Compound  Space group  Case  Functional  Result  lab value
Sc-Au-Zn compound Sc3Au2Zn  No. 123  -  r2SCAN  volume 19.1 Å³/atom  -
palladium tin antimonide PdSnSb  No. 216  on the lattice of NiSnSb  PBEsol  calculated band gap 0.00 eV  -
BaGe2  I41/amd  on the lattice of BaSi2  SCAN  density of states within about 0.2 eV of the Fermi level 0.325 states/eV per atom  -
cubic boron arsenide  -  +2% uniaxial strain along [001]  PBEsol  lowest optical phonon at the zone centre (negative if imaginary) 682.8 cm⁻¹; mean lattice thermal conductivity at 300 K 1166 W/(m K); lattice thermal conductivity across the c axis at 300 K 1162 W/(m K); lattice thermal conductivity along the c axis at 300 K 1175 W/(m K); mean lattice thermal conductivity at 300 K with a single isotope of each element 1340 W/(m K)  unstrained BAs (F-43m): thermal conductivity = 1160 W/(m K) (295 K, time-domain thermoreflectance), thermal conductivity = 1200 W/(m K) (300 K); unstrained BAs (zincblende, F-43m): thermal conductivity = 1200 W/(m K) (single crystal, two-step CVT growth)
AgZrZnSn  Pmmm  -  r²SCAN+D3(BJ)-ATM  volume 18.9 Å³/atom  -
Ba-Mg-Ag-Al compound BaMgAg2Al2  No. 164  -  LDA  volume 22.6 Å³/atom  -
titanium selenide Ti2Se3  No. 167  -  HSE06  formation energy -1.29 eV/atom  -
Cu2CaSiS4  No. 121  +0.8% uniaxial strain along [100]  HSE06  volume 20.0 Å³/atom  -